| Formula | Space group | System | Functional | Remark | Result | measured |
|---|---|---|---|---|---|---|
| cubic Ca$_{2}$AuBi | Fm$\bar{3}$m, No. 225 | - | HSE | doubtful: the gap is so narrow that the bands may be crossed or inverted | calculated E$_{gap}$ 0.07 eV | - |
| FrCs3Br4 | Cmmm | - | N12 | - | cell volume per atom 50.0 A^3/atom | - |
| trigonal ZrSn$_{2}$Se$_{6}$ | P$\bar{3}$m1, No. 164 | - | rev-vdW-DF2 | doubtful: the gap is so narrow that the bands may be inverted | hole effective mass (harmonic mean over directions) 0.510 m_e | - |
| triclinic ZnGa$_{2}$STe$_{2}$Se | P1, No. 1 | - | PBEsol+D3(BJ) | - | effective mass of electrons 0.20 m_e | - |
| hexagonal YTeF | P$\bar{6}$m2, No. 187 | - | DFT-LDA | - | cell volume per atom 19.8 A^3/atom | - |
| monoclinic Cu$_{2}$CdSiSe$_{2}$Te$_{2}$ | C2, No. 5 | - | PET-MAD-S 1.6 (machine-learned potential) | - | Hill shear modulus 22.24 GPa; aggregate Young's modulus Y (VRH) 58.99 GPa; Hill-averaged Poisson ratio 0.326; isotropic aggregate V$_{P}$ 3.914 km/s; transverse wave speed c$_{T}$ in a polycrystalline solid 1.988 km/s; Debye temperature from elastic constants 226.5 K | - |
| WRh5 | P-62m | - | r²SCAN+SOC | - | E$_{f}$ -0.18 eV/atom | - |
| FrPdSe2 | Cmcm | - | GGA-PBEsol | - | cell volume per atom 39.9 A^3/atom | - |
| trigonal MgTe | P3m1, No. 156 | - | GGA-PBEsol | - | cell volume per atom 33.4 A^3/atom | MgTe (P63mc): volume 33.00 Å³/atom (diffraction) |
| hexagonal Al$_{3}$NP$_{2}$ | P6$_{3}$mc, No. 186 | - | BLYP | - | calculated lowest direct bandgap 0.247 eV | - |
| cubic NaAg$_{3}$HfS$_{4}$ | P$\bar{4}$3m, No. 215 | - | DFT-LDA | - | E$_{f}$ -0.81 eV/atom | - |
| monoclinic SnPb$_{5}$Si$_{4}$Ge$_{2}$ | Cm, No. 8 | - | r²SCAN | - | DOS within ~0.4 eV of E$_{F}$ 0.085 states/eV per atom; frequency of the highest optical mode at Γ in the computed cell 362.2 cm⁻¹; ΔE$_{mix}$ vs. Imm2 Sn$_{3}$Si$_{2}$Ge and Imm2 Pb$_{3}$Si$_{2}$Ge 12.30 meV atom⁻¹ | - |
| tetragonal MnGaGe | P4/nmm, No. 129 | -2.4% uniaxial strain along [100] | AM05 | doubtful | elastic strain energy 2.683 meV atom⁻¹ | - |
| orthorhombic SiSe$_{2}$ | Ibam, No. 72 | at 8 GPa | rVV10 | without LO-TO splitting | highest phonon wavenumber at q = 0 (without LO–TO splitting) 489 cm⁻¹ | SiSe2 (bulk chain structure of edge-sharing tetrahedra, Ibam) at ambient pressure: highest zone-centre phonon 515 cm⁻¹ (Raman) |
| rhombohedral HfCoGe$_{2}$Si$_{2}$ | R3m, No. 160 | - | SevenNet-l3i5 (machine-learned potential) | - | Hill shear modulus 38.42 GPa; aggregate Young's modulus Y (VRH) 105.0 GPa; C$_{11}$ 158.9 GPa; C$_{12}$ 111.5 GPa; C$_{13}$ 105.3 GPa; C$_{33}$ 225.9 GPa | - |
| orthorhombic SrCu$_{2}$O$_{4}$ | Pmna, No. 53 | - | GGA-PBEsol | doubtful: two programs disagree under PBEsol | hole effective mass (harmonic mean over directions) 2.434 m_e | - |